DFT results

* GaAlO$_3$ (Cm), +3% uniaxial deformation along [001]: DFT (PBEsol) volume 10.1 Å³ per atom
* CdHgSSe (P3m1), -1% isotropic strain within the (0001) plane: optB88-vdW volume 28.4 Å³ per atom
* MgZnO$_2$ (P3m1), -2.25% isotropic strain within the (0001) plane: PET-OMAD-S (machine-learned potential) volume 11.6 Å³ per atom
* GeSi2 (P-3m1): MACE-MPA-0 (machine-learned potential) volume 21.3 Å³ per atom
* Sr2RuNbO6 (C2/m), +0.8% biaxial strain in the (001) plane: MACE-MPA-0 (machine-learned potential) volume 13.2 Å³ per atom
* Se (selenium) (C2/m), at a pressure of 1 GPa: MACE-MPA-0 (machine-learned potential) (remark: doubtful: it relaxed to a cell whose proportions differ from the given one's by over 8%) volume 23.1 Å³ per atom; vs measured: Se (P21/c) at ambient pressure: volume = 30.28 Å³/atom (diffraction)
* wurtzite boron phosphide, -3% uniaxial deformation along [11-20]: MACE-MPA-0 (machine-learned potential) volume 11.6 Å³ per atom; vs measured: unstrained BP (F-43m): volume = 11.68 Å³/atom (diffraction)
* Zn$_2$STe (R3m): Stillinger-Weber (force field) volume 24.3 Å³ per atom